DFT results

* Nb4RuMo3 (P4/mmm, No. 123): DFT (PBEsol) bulk resistivity at room temperature 10 μΩ·cm
* BaLiCuSi (R3m, No. 160): DFT (PBEsol) bulk resistivity at room temperature 38 μΩ·cm
* TiPt2Cu (I4/mmm, No. 139): DFT (r2SCAN) bulk resistivity at room temperature 10 μΩ·cm
* Heusler LiRhGa2: DFT (PBEsol) (remark: doubtful: two programs disagree under PBEsol) bulk resistivity at room temperature 16 μΩ·cm
* BaZn2AlGe (Imm2, No. 44): DFT (PBEsol) bulk resistivity at room temperature 27 μΩ·cm
* WN (Pm-3m), -2% biaxial strain in the (001) plane: DFT (r2SCAN) bulk resistivity at room temperature 17 μΩ·cm
* Ta2NbCN2 (Pm, No. 6): DFT (PBEsol) bulk resistivity at room temperature 24 μΩ·cm
* Ti3NbCN3 (Pmm2, No. 25): DFT (PBEsol) bulk resistivity at room temperature 20 μΩ·cm
* Ni4InAl3 (P4/mmm): DFT (r2SCAN) bulk resistivity at room temperature 7 μΩ·cm
* SrIrSi (P4/nmm, No. 129): DFT (PBEsol) bulk resistivity at room temperature 27 μΩ·cm
* Pd2Si (Immm): DFT (r2SCAN) bulk resistivity at room temperature 8 μΩ·cm [observed: Pd2Si (P-62m): resistivity 30 μΩ cm (single crystal, high-purity bulk)]
* HfWRuC (P-6m2), on the lattice of TiWRuC: DFT (r2SCAN) bulk resistivity at room temperature 22 μΩ·cm
* NbNi6Ga (P-6m2, No. 187): DFT (PBEsol) bulk resistivity at room temperature 45 μΩ·cm
* Ag2CuIn (Imm2, No. 44): DFT (r2SCAN) bulk resistivity at room temperature 6 μΩ·cm
* ZrTi2CuO (I4/mcm, No. 140), using the ZrTi2PdO cell parameters: DFT (r2SCAN) bulk resistivity at room temperature 101 μΩ·cm
* Ti3MoSi2 (P-3m1, No. 164): DFT (r2SCAN) bulk resistivity at room temperature 54 μΩ·cm
* yttrium nickel borocarbide (I4/mmm, No. 139), +1.2% (100) biaxial strain: DFT (r2SCAN) bulk resistivity at room temperature 40 μΩ·cm [observed: unstrained YNi2B2C (I4/mmm): resistivity 50 μΩ cm (polycrystal, 300 K, four-probe)]
* molybdenum: DFT (r2SCAN) bulk resistivity at room temperature 5 μΩ·cm [observed: resistivity 5.2 μΩ cm (293 K)]
* CaSrAgGa (F-43m, No. 216): DFT (r2SCAN) bulk resistivity at room temperature 28 μΩ·cm
* Nb4VMo (P-3m1, No. 164): DFT (PBEsol) bulk resistivity at room temperature 21 μΩ·cm
* HfMoN2 (P-6, No. 174): DFT (PBEsol) bulk resistivity at room temperature 43 μΩ·cm
* CdZr2N (R-3m), on the lattice of MgZr2N: DFT (r2SCAN) bulk resistivity at room temperature 39 μΩ·cm
* CaCo2GeP (I4mm, No. 107), using the SrCo2GeP cell parameters: DFT (r2SCAN) bulk resistivity at room temperature 33 μΩ·cm
* SrCoAl6 (P4/mmm, No. 123): DFT (PBEsol) bulk resistivity at room temperature 14 μΩ·cm
* TaTiC2 (P4/mmm): DFT (r2SCAN) bulk resistivity at room temperature 15 μΩ·cm
* Sr2NaLaIr (P4/mmm, No. 123), using the Sr2CaLaIr cell parameters: DFT (r2SCAN) bulk resistivity at room temperature 33 μΩ·cm
* TaNbGe (Fmmm, No. 69): DFT (r2SCAN) bulk resistivity at room temperature 66 μΩ·cm
* MgLaNiSi2 (I-4m2, No. 119), using the MgLaPdSi2 cell parameters: DFT (r2SCAN) bulk resistivity at room temperature 23 μΩ·cm
* Ti2TaVC4 (R-3m): DFT (PBEsol) bulk resistivity at room temperature 25 μΩ·cm
* TiTaZn4 (P4/mmm, No. 123), using the TiVZn4 cell parameters: DFT (r2SCAN) bulk resistivity at room temperature 10 μΩ·cm
* BaTaO3 (Pm-3m, No. 221): DFT (PBEsol) bulk resistivity at room temperature 9 μΩ·cm
* AgAlSn (F-43m, No. 216), using the PtAlSn cell parameters: DFT (PBEsol) bulk resistivity at room temperature 14 μΩ·cm